Computed values

HSE gives a neutral Ge vacancy in La2GeS5 (space group Pbam) (32-atom cell) a calculated largest gap near E_F of 0.401 eV, a calculated electronic gap between occupied and empty levels of 0.401 eV, a total magnetization of the cell of 0.000 Bohr magnetons and a largest local magnetic moment (spin contribution) of 0.000 Bohr magnetons. PET-OMat-S (machine-learned potential) gives Mg6Te5Se (space group C2/m, no. 12) a bulk modulus B of 49 GPa. GGA-PBEsol gives a CoPt2O6(10-10) slab (space group P-31m, no. 162) (13.2 Å thick film) a D(E) averaged from about 0.2 eV below to about 0.2 eV above E_F of 0.730 states/eV per atom, a spin polarization around the Fermi energy of -13.85 % and a largest local magnetic moment (spin contribution) of 2.572 Bohr magnetons. GGA-PBEsol gives WNi4 (space group I4/m, no. 87) an average volume per atom of 11.3 Å³/atom. Experiment gives it a volume of 11.67 Å³/atom (diffraction). HSE gives a neutral Ni vacancy (site 1 of 2) in Ni2CuAl3 (space group P21/m) (24-atom cell) a D(E) averaged from about 0.4 eV below to about 0.4 eV above E_F of 0.228 states/eV per atom. r2SCAN+D3(BJ) gives Li4GeO4 (space group Cmcm) (remark: doubtful: it includes the strain energy of another functional's geometry) an enthalpy of formation of -2.22 eV/atom. r²SCAN gives Y2MnGa8 (space group Cmmm, no. 65) a D(E) averaged from about 0.4 eV below to about 0.4 eV above E_F of 0.387 states/eV per atom, a spin polarization around the Fermi energy of -15.80 % and a largest local magnetic moment (spin contribution) of 3.006 Bohr magnetons. r2SCAN+rVV10 predicts that phosphorus replacing tellurium (site 4 of 4) in Ta2NbMoTe8 (space group Imm2, no. 44) (3.12% P doping) has a unit-cell edge length a of 3.654 Å, a lattice constant b of 27.35 Å, a c-axis lattice parameter of 6.339 Å, an average distance from the impurity site to the 3 nearest atoms of 2.417 Å and an atomic volume change ΔΩ/Ω_0 of -0.486 %. rMS-RPBEl predicts that V4Mo3 (space group R-3m, no. 166) has a D(E) averaged from about 0.2 eV below to about 0.2 eV above E_F of 0.868 states/eV per atom. AM05 predicts that silver replacing rhodium in Ca2RhPdSn4 (space group Amm2, no. 38) (1 out of 4) has a D(E) averaged from about 0.4 eV below to about 0.4 eV above E_F of 0.376 states/eV per atom. PET-OMat-S (machine-learned potential) gives the neutral selenium vacancy (site 5 of 5) in a sheet of VPt2SSe5 (vs. pure elements, 27 atoms/cell) a ΔE_f of 0.95 eV. r²SCAN predicts that the neutral oxygen vacancy in Zr3GaO (space group Cmcm, no. 63) (vs. pure elements, 30 atoms/cell) has a ΔE_f of 6.04 eV. mTASK gives MnCr2O8 (space group P-3, no. 147) a net magnetic moment μ of 0.27 μB per atom. GGA-PBEsol gives the neutral selenium self-interstitial in CdZn5SeTe5 (space group Cm, no. 8) (vs. pure elements, 36 atoms/cell) a ΔE_f of 1.00 eV. GGA-PBEsol predicts that Sn substituting for Zn (5-fold site) in CaZn2Al2 (space group P4/nmm) (25% Sn) has a D(E) averaged from about 0.4 eV below to about 0.4 eV above E_F of 0.295 states/eV per atom. MACE-MPA-0 (machine-learned potential) gives Mg6Zn2S3O2SeTe2 (space group Pmm2) (remark: doubtful: it relaxed to a cell whose proportions differ from the given one's by over 8%) a maximum zone-centre phonon frequency ω_max of the modelled cell of 506.0 cm-1 and a formation energy referenced to the Pmm2 phases of Zn8S3O2SeTe2 and Mg8S3O2SeTe2 of 49.25 meV atom⁻¹. OFR2 predicts that Hf6VSb2 (space group P-62m, no. 189) has a D(E) averaged from about 0.4 eV below to about 0.4 eV above E_F of 0.760 states/eV per atom. HSE gives neutral zinc on the tin site in Cu2ZnSnO4 (space group C2/m, no. 12) (32 atoms per supercell) a calculated largest gap near E_F of 0.943 eV, a calculated electronic gap between occupied and empty levels of 0.000 eV, a total magnetization of the cell of 2 Bohr magnetons and a largest local magnetic moment (spin contribution) of 0.323 Bohr magnetons. HSE predicts that chlorine replacing nitrogen in α-gallium(III) nitride (5.56% Cl doping) has a calculated largest gap near E_F of 2.471 eV and a calculated electronic gap between occupied and empty levels of 0.000 eV. In the lab, undoped GaN (2H, P63mc) shows a band gap of 3.39 eV (300 K). GGA-PBEsol predicts that a Zr3Ti3GeSi2(10-10) slab (space group P-62m, no. 189) (12.2 Å thick film) has a γ_surf of 2.55 J m-2. mBEEF gives the neutral sulfur vacancy (next to 3 Cd and 1 Zn) in Cd3Zn2S2Te3 (space group Cm, no. 8) (vs. pure elements, 30 atoms/cell) (remark: doubtful: it includes the strain energy of another functional's geometry) a ΔE_f of 3.05 eV. r²SCAN gives Ti3AlC (space group R-3m, no. 166) a D(E) averaged from about 0.4 eV below to about 0.4 eV above E_F of 0.651 states/eV per atom. DFT-LDA predicts that a Zr2NiP2(10-10) slab (space group P63/mmc, no. 194) (6.5 Å thick film) (remark: doubtful) has a vacuum work function of 3.70 eV. HSE gives a MoNiB2(001) slab (space group Pnma, no. 62) (13.4 Å thick film) a D(E) averaged from about 0.2 eV below to about 0.2 eV above E_F of 0.193 states/eV per atom.